Simulation summary

When InGaO3 in R3c ((10-10) plane strained biaxially by +2%) is calculated with HSE06@PBE, the calculated band gap is 3.09 eV. In experiments on unstrained InGaO3 (β-Ga2O3 type, C2/m), the band gap is 3.3 eV (approximate).
When cubic barium zirconate in Pm-3m is calculated with DFT (r2SCAN), the calculated band gap is 3.72 eV. In the lab, it shows a band gap of 4.8 eV (cubic perovskite, powder, UV-visible spectroscopy).